DFT results

According to PBEsol+SOC, hexagonal UAs [P6₃/mmc, no. 194] has a density of states N(E) averaged over approximately EF ± 0.2 eV of 3.112 states/eV per atom, a maximum site-projected spin moment of 2.077 Bohr magnetons, a largest magnitude of the atomic orbital moment μL of 3.137 Bohr magnetons and a total-energy difference E − E_Pm3̄m of 398.2 meV/atom. When UAs (NaCl type, Fm-3m) is measured, the ordered moment is 1.9 μB (for U, type f1 magnetic phase, neutron diffraction).

At the PBEsol level, tetragonal FePd₂Co₂ [I4mm, no. 107] (remark: without LO-TO splitting) shows a highest phonon wavenumber at q = 0 (without LO–TO splitting) of 265 cm⁻¹.

At the rev-vdW-DF2 level, trigonal ZnSiS [P3m1, no. 156] (fixed HgSiS cell) shows a c11 of 51.39 GPa, a c12 of 3.87 GPa, a c13 of 0.00 GPa, a c33 of 6.21 GPa and a c44 of -1.62 GPa.

At the sX-LDA level, chalcopyrite AlCuS₂ (sheared by +2.25% between the [100] and [001] axes) shows a calculated direct gap Eg,dir of 3.236 eV. As measured, unstrained AlCuS2 (chalcopyrite, I-42d) has a band gap of 3.35 eV.

At the HSE06 level, rhombohedral LiIBr₂ [R3̄m, no. 166] shows an electron effective mass m* of 0.36 m₀.

According to LDA, hexagonal SiGe₂ [P6₂22, no. 180] has a density of states N(E) averaged over approximately EF ± 0.2 eV of 0.412 states/eV per atom.

According to MS1, orthorhombic Ti₂N₂S [Cmc2₁, no. 36] has a calculated direct gap Eg,dir of 1.709 eV.

At the HSE12s level, monoclinic In₄CuCo₂ [C2/m, no. 12] shows a density of states N(E) averaged over approximately EF ± 0.2 eV of 0.335 states/eV per atom, a spin polarization P close to the Fermi level of -15.39 % and a maximum site-projected spin moment of 1.954 Bohr magnetons.

At the PET-OMat-S (machine-learned potential) level, rhombohedral VScB₂O₆ [R3̄, no. 148] shows a lowest zone-center optical phonon frequency (negative if imaginary) of 208.2 cm⁻¹.

According to LDA, tetragonal CoSr₂SbO₆ [I4/m, no. 87] (fixed Sr₂CoBiO₆ cell) has a density of states N(E) averaged over approximately EF ± 0.2 eV of 0.791 states/eV per atom, a spin polarization P close to the Fermi level of -60.64 % and a maximum site-projected spin moment of 2.433 Bohr magnetons.

At the r2SCAN+SOC level, yuanjiangite (SnAu) shows a volume of 23 A^3/atom. Experimentally, it has a volume of 22.35 Å³/atom (diffraction).

According to HSE06, orthorhombic PbCdRb₂ [Cmcm, no. 63] has a unit cell dimension a of 11.64 Å, a unit-cell parameter b of 8.864 Å, a cell length c of 6.861 Å, a crystallographic density Dx of 4.604 g/cc and a mean NN distance of 3.407 Å.

According to MACE-MPA-0 (machine-learned potential), tetragonal MnInCu₂Se₄ [I4̄2m, no. 121] has a lowest zone-center optical phonon frequency (negative if imaginary) of 59.59 cm⁻¹.

According to r2SCAN+rVV10, rhombohedral In₈Pt₆Si [R3̄, no. 148] has a volume of 19 A^3/atom.

According to r2SCAN, HfTi2PdNi3P4 [Pm] (-2% biaxial strain in the (001) plane) has a density of states N(E) averaged over approximately EF ± 0.4 eV of 0.326 states/eV per atom, a strain energy of 10.97 meV/atom and a mean in-plane stress (negative in compression) of -6.412 GPa.

According to WC, hexagonal SrSi₄O₉ [P6̄c2, no. 188] (fixed BaSi₄O₉ cell) has a calculated direct gap Eg,dir of 4.516 eV.